Simulation summary

compound	space group	case	functional	result	experiment
B4N3P	P-6m2	-	HSE06@PBE	computed direct gap E_g,dir 0.369 eV	-
CoNiIn₂	P4/mmm, tetragonal	-2.4% (001) biaxial strain	r2SCAN meta-GGA	DOS near E_F (about ±0.2 eV) 0.429 states/eV per atom; mean carrier speed at the Fermi energy 6.007 10⁵ m/s; spin polarization P close to the Fermi level -18.90 %; largest on-site spin moment 1.222 Bohr magnetons	-
wurtzite aluminum antimonide	-	+1.5% (0001) biaxial strain	CHGNet 0.3.0+D3(BJ) (machine-learned potential)	volume per atom 29.0 Å3/atom	unstrained AlSb (F-43m): volume 28.86 Å³/atom (diffraction)
WCr₃O₈	Pm, monoclinic	-	r2SCAN+rVV10	net magnetic moment μ 0.64 μB/atom	-
niobium diantimonide (NbSb₂)	C2/m, monoclinic	-1.2% (010) biaxial strain	DFT (PBE)	computed bandgap energy 0.00 eV	-
Cs2IBr	Fm-3m	-	DFT (PBE)	relative permittivity ε_r (electronic contribution, averaged over directions) 3.261; direction-averaged n(0) 1.806; double refraction (n_e − n_o) 0.000	-
CuGa	P4/mmm	-	PBEsol+D3(BJ)	volume per atom 12.9 Å3/atom	-
Hg3S2Te	C2	+3.6% biaxial strain in the (100) plane	GW (G₀W₀@PBE)	computed direct gap E_g,dir 1.260 eV	-